Simulation summary

| crystal | symmetry | case | theory | remark | result | experiment |
|---|---|---|---|---|---|---|
| Ge2Si5C | Pm | - | PBEsol | - | density of states within about 0.2 eV of the Fermi level 0.124 states/eV per atom | - |
| In2PSb | P4/mmm | - | PBE | - | density of states within about 0.2 eV of the Fermi level 0.572 states/eV per atom; mean Fermi velocity 7.446 10⁵ m/s | - |
| NiZr6Te2 | P-62m | - | PBE | - | density of states within about 0.2 eV of the Fermi level 0.623 states/eV per atom | - |
| WZrSiN | R3m | 10 GPa | revPBE | - | density of states within about 0.2 eV of the Fermi level 0.576 states/eV per atom; mean Fermi velocity 3.794 10⁵ m/s | - |
| Ni3Co | I4/mmm | uniaxially strained by +2% along [001] | LDA | - | density of states within about 0.2 eV of the Fermi level 1.291 states/eV per atom; mean Fermi velocity 2.552 10⁵ m/s; spin polarisation near the Fermi level -72.60 %; largest spin moment on one atom 1.634 μB | unstrained Ni3Co (Fm-3m): ordered moment = 1.9 μB (for Co, neutron diffraction) |
| NiPd | P-6m2 | under biaxial strain of +0.75% in the (10-10) plane | AM05 | - | density of states within about 0.2 eV of the Fermi level 1.941 states/eV per atom; mean Fermi velocity 2.192 10⁵ m/s; spin polarisation near the Fermi level -82.04 %; largest spin moment on one atom 0.871 μB; energy relative to the unstrained cell 1.434 meV/atom; mean in-plane stress, positive in tension 2.297 GPa | - |
| Hf2NCl | P-6m2 | - | LDA | - | density of states within about 0.2 eV of the Fermi level 0.313 states/eV per atom; mean Fermi velocity 4.286 10⁵ m/s | - |
| Y2Ca2CAs2 | P-6m2 | - | PBE | doubtful | density of states within about 0.2 eV of the Fermi level 0.100 states/eV per atom | - |
| Cu2NiSn | Cmcm | -0.5% biaxial strain in the (001) plane | PBEsol | - | density of states within about 0.2 eV of the Fermi level 0.450 states/eV per atom | - |
| Nb (niobium) | - | - | RPBE | - | density of states within about 0.2 eV of the Fermi level 1.574 states/eV per atom; mean Fermi velocity 5.417 10⁵ m/s | - |
| MnHfSr2O6 | P4/mmm | relaxed from P4/mmm | AM05 | not the ground state; doubtful | density of states within about 0.2 eV of the Fermi level 0.198 states/eV per atom; spin polarisation near the Fermi level 95.53 % | - |
| Al2NP | P-4m2 | +1.6% biaxial strain in the (110) plane | PBEsol | doubtful | density of states within about 0.2 eV of the Fermi level 0.108 states/eV per atom | - |
| TiNi | P4/nmm | at 7.5 GPa | rSCAN | - | density of states within about 0.2 eV of the Fermi level 1.008 states/eV per atom; mean Fermi velocity 2.456 10⁵ m/s | - |
| Nb3Ta2C5 | R-3m | in the Ta2Nb3N5 lattice | PBE | - | density of states within about 0.2 eV of the Fermi level 0.340 states/eV per atom | - |
| Sr2TiNbO6 | P4/mmm | +1.5% uniaxial strain along [100] | PW91 | - | density of states within about 0.2 eV of the Fermi level 0.204 states/eV per atom | - |
| Heusler MnCo2Si | Fm-3m | - | PBE | - | density of states within about 0.2 eV of the Fermi level 0.303 states/eV per atom; mean Fermi velocity 5.141 10⁵ m/s; spin polarisation near the Fermi level 99.45 %; largest spin moment on one atom 2.858 μB | ordered moment = 3.57 μB (Heusler, for Mn) |
| ZrMoN2 | R-3m | - | optB88-vdW | - | density of states within about 0.2 eV of the Fermi level 0.558 states/eV per atom | - |
| WTa | Cmmm | - | PBEsol | - | density of states within about 0.2 eV of the Fermi level 0.755 states/eV per atom; mean Fermi velocity 6.286 10⁵ m/s | - |
| PtCo3SnS2 | R-3m | -0.8% uniaxial strain along [0001] | PBEsol | doubtful | density of states within about 0.2 eV of the Fermi level 0.853 states/eV per atom; spin polarisation near the Fermi level -7.06 % | - |
| InPt2YP | P4/nmm | - | PBEsol | - | density of states within about 0.2 eV of the Fermi level 0.630 states/eV per atom | - |
| VMo2N3 | P-3m1 | 1.5 GPa | PBEsol | - | density of states within about 0.2 eV of the Fermi level 0.667 states/eV per atom | - |
| PbTi2Si | Pmn2_1 | - | PBE | - | density of states within about 0.2 eV of the Fermi level 0.575 states/eV per atom | - |
| VTaPdS6 | - | sheet | PBEsol | - | density of states within about 0.2 eV of the Fermi level 0.563 states/eV per atom; spin polarisation near the Fermi level 62.43 %; largest spin moment on one atom 1.338 μB | - |
| Ga2InAs2Sb | P3m1 | under biaxial strain of +4.5% in the (0001) plane | PBEsol | doubtful | density of states within about 0.2 eV of the Fermi level 0.048 states/eV per atom | - |
| Ga2In3Sb4As | R3m | - | r2SCAN | - | density of states within about 0.2 eV of the Fermi level 0.059 states/eV per atom | - |
| MoSnS3Se | P3m1 | - | LDA | - | density of states within about 0.2 eV of the Fermi level 0.300 states/eV per atom | - |
| MoRu2Ir2Al4 | P3m1 | -1.5% uniaxial strain along [0001] | LDA | - | density of states within about 0.2 eV of the Fermi level 0.778 states/eV per atom; energy relative to the unstrained cell 0.990 meV/atom; uniaxial stress, positive in tension -1.070 GPa | - |
| Fe3Co3Zn2C2 | P4mm | - | r2SCAN | - | density of states within about 0.2 eV of the Fermi level 0.654 states/eV per atom; spin polarisation near the Fermi level -44.95 %; largest spin moment on one atom 2.237 μB | - |
| Mn2CsP2 | I4/mmm | under biaxial strain of -0.75% in the (110) plane | PBE | - | density of states within about 0.2 eV of the Fermi level 0.652 states/eV per atom; spin polarisation near the Fermi level -67.57 %; largest spin moment on one atom 1.874 μB; energy relative to the unstrained cell 1.001 meV/atom; mean in-plane stress, positive in tension -0.916 GPa | unstrained Mn2CsP2 (I4/mmm): ordered moment = 2.94 μB (for Mn, 3.5 K, neutron powder diffraction) |
| NbRh | P4/mmm | - | PBEsol | - | density of states within about 0.2 eV of the Fermi level 0.843 states/eV per atom; mean Fermi velocity 5.903 10⁵ m/s; Drude plasma energy (mean over directions) 7.465 eV; Drude plasma energy (in the basal plane) 7.409 eV; Drude plasma energy (along c) 7.575 eV; resistivity times mean free path, ρλ (mean over directions) 5.809 10⁻¹⁶ Ω m² | - |
| Mo2CoNi | Pmmm | - | PBE | - | density of states within about 0.2 eV of the Fermi level 0.830 states/eV per atom; mean Fermi velocity 3.298 10⁵ m/s | - |
| ZrTe2 (zirconium ditelluride) | - | sheet, +1% uniaxial strain along the shortest lattice vector, other dimensions fixed | PBEsol | - | density of states within about 0.2 eV of the Fermi level 0.331 states/eV per atom; energy relative to the unstrained cell 0.605 meV/atom; uniaxial stress, positive in tension 0.485 N/m | - |